DFT results

DFT-LDA gives chromium antimonide (CrSb) (space group Cmcm) (remark: doubtful: it includes the strain energy of another functional's geometry) an enthalpy of formation of 0.25 eV atom⁻¹. As measured, CrSb (P63/mmc) has a formation enthalpy of -6 kJ/mol, or -0.031 eV per atom (give or take 0.028, at 298 K, by direct synthesis calorimetry).

r2SCAN+rVV10 predicts that ordered Hf0.5Ti0.5Si2 (space group Amm2) (+1.5% uniaxial strain along [100]) has an electronic DOS in a window of about ±0.2 eV centered on the Fermi energy of 0.213 states/eV per atom.

r2SCAN+rVV10 gives Pb2MgS2Se (space group P-3m1) (+3% biaxial strain in the (0001) plane, other dimensions held) a strain-induced change in total energy of 17.25 meV per atom and an average in-plane stress (tensile positive) of 3.658 GPa.

GGA-PBEsol gives a 2D sheet of WSeTe (+0.5% biaxial strain in its plane) a strain-induced change in total energy of 0.565 meV per atom and a mean normal membrane stress (tension positive) of 0.649 N/m.